Calculated properties

According to TPSS, HfIr2In (space group P4/mmm) has a volume per atom of 16.9 Å^3/atom.
According to r2SCAN+rVV10, W$_{2}$O$_{2}$I$_{7}$Br (space group P1, triclinic) has a volume per atom of 30.4 Å^3/atom.
At the DFT-r2SCAN level, B2 nickel monoaluminide (space group Pm$\bar{3}$m, cubic) (-2% strain applied along the [110] axis) shows a volume per atom of 11.6 Å^3/atom. Measurements on unstrained NiAl (Pm-3m) find a volume of 11.96 Å³/atom (diffraction).
According to DFT-r2SCAN, Ge$_{3}$Si$_{7}$ (space group R3m, rhombohedral) has a volume per atom of 20.9 Å^3/atom.
According to rVV10, rhombohedral sulfur (space group R$\bar{3}$, rhombohedral) has a volume per atom of 23.1 Å^3/atom. Measurements on it find a volume of 23.56 Å³/atom (183 K, diffraction).
At the PET-OMAD-S (machine-learned potential) level, MoPt$_{2}$ (space group I4/mmm, tetragonal) shows a volume per atom of 15.3 Å^3/atom. Measurements on MoPt2 (Immm) find a volume of 15.06 Å³/atom (diffraction).
According to DFT-HSE06, reidite (zirconium silicate) (biaxially strained by +0.8% in the (001) plane) has a volume per atom of 9.9 Å^3/atom. As measured, unstrained ZrSiO4 (I41/a) has a volume of 9.81 Å³/atom (diffraction).
At the MACE-MPA-0 (machine-learned potential) level, Ta$_{2}$V$_{2}$CN$_{3}$ (space group P3m1, trigonal) shows a volume per atom of 10.0 Å^3/atom.
At the SCAN+rVV10 level, trigonal ordered In<sub>0.25</sub>Ga<sub>0.25</sub>Al<sub>0.5</sub>Sb (space group P3m1) (remark: doubtful: the cell isn't fully relaxed) shows a volume per atom of 30.3 Å^3/atom.
According to MS2, HfZrInAl (space group P4mm, tetragonal) has a volume per atom of 19.9 Å^3/atom.
According to CHGNet 0.3.0+D3(BJ) (machine-learned potential), yttrium indium oxide (YInO$_{3}$) (space group Pnma, orthorhombic) (biaxially strained by +3% in the (001) plane) has a volume per atom of 13.5 Å^3/atom. In the lab, unstrained YInO3 (P63cm) shows a volume of 13.86 Å³/atom (diffraction).
At the DFT-r2SCAN level, Ti3Zn2Cd (space group Cmmm) shows a volume per atom of 16.5 Å^3/atom.
According to r2SCAN+rVV10, Ru$_{3}$Cu$_{2}$Al$_{5}$ (space group P2/m, monoclinic) has a volume per atom of 13.0 Å^3/atom.
At the DFT-PBEsol level, kesterite copper zinc germanium sulfide (biaxially strained by +3% in the (110) plane) shows a volume per atom of 18.9 Å^3/atom.
At the DFT-PBEsol level, tetragonal lanthanum vanadate shows a volume per atom of 14.9 Å^3/atom. In experiments on LaVO4 (P21/c), the volume is 13.91 Å³/atom (diffraction).
At the HSE06+D3(BJ) level, germanium ditelluride (GeTe$_{2}$) (space group P2$_{1}$/c, monoclinic) (at 1.5 GPa) shows a volume per atom of 28.4 Å^3/atom.
At the PET-OMat-S (machine-learned potential) level, CsNa$_{2}$As (space group Fm$\bar{3}$m, cubic) shows a volume per atom of 29.7 Å^3/atom.
At the DFT-HSE06 level, Ga3In2As4Sb (space group Cm) shows a volume per atom of 26.2 Å^3/atom.
According to SOGGA, SrLa$_{2}$S$_{2}$H$_{4}$ (space group I4/mmm, tetragonal) has a volume per atom of 16.7 Å^3/atom.
According to PET-MAD-S 1.6+D3(BJ) (machine-learned potential), 1T-HfSe2 (space group P-3m1) (-1% uniaxial strain along [11-20]) has a volume per atom of 25.0 Å^3/atom.
According to SevenNet-0 (machine-learned potential), La$_{2}$AlNiO$_{6}$ (space group C2/m, monoclinic) has a volume per atom of 11.5 Å^3/atom.
According to MS1, Mo$_{2}$TiSi$_{3}$ (space group Amm2, orthorhombic) has a volume per atom of 14.2 Å^3/atom.
At the DFT-PBEsol level, Zn$_{2}$Cu$_{3}$Ge (space group R$\bar{3}$m, rhombohedral) shows a volume per atom of 13.3 Å^3/atom.
At the HSEsol+SOC level, Zr$_{4}$CdGa (space group I422, tetragonal) (-2% strain applied along the [110] axis) shows a volume per atom of 20.7 Å^3/atom.
At the GFN1-xTB (tight binding) level, CuPt-ordered GaAlAs$_{2}$ (space group R3m, rhombohedral) shows a volume per atom of 22.8 Å^3/atom.
According to DFT (LDA), 3C-aluminum nitride (-1.5% strain applied along the [111] axis) has a volume per atom of 10.2 Å^3/atom. When unstrained AlN (P63mc) is measured, the volume is 10.43 Å³/atom (diffraction).
At the DFT-PBEsol level, AgCuAl2S4 (space group I-42m) shows a volume per atom of 19.3 Å^3/atom.
At the DFT-HSE06 level, InTlBi$_{2}$ (space group I$\bar{4}$2d, tetragonal) shows a volume per atom of 39.6 Å^3/atom.
According to HISS, SrNiSn$_{2}$Ge (space group I4mm, tetragonal) has a volume per atom of 22.1 Å^3/atom.
At the MACE-MPA-0 (machine-learned potential) level, Zn$_{2}$ScGa$_{3}$O$_{8}$ (space group R$\bar{3}$m, rhombohedral) shows a volume per atom of 11.2 Å^3/atom.
According to PET-OMAD-S (machine-learned potential), ilmenite-type zinc metagermanate has a volume per atom of 9.9 Å^3/atom.
At the r2SCAN+rVV10 level, Cs2MgPbS4 (space group I-42m) shows a volume per atom of 29.8 Å^3/atom.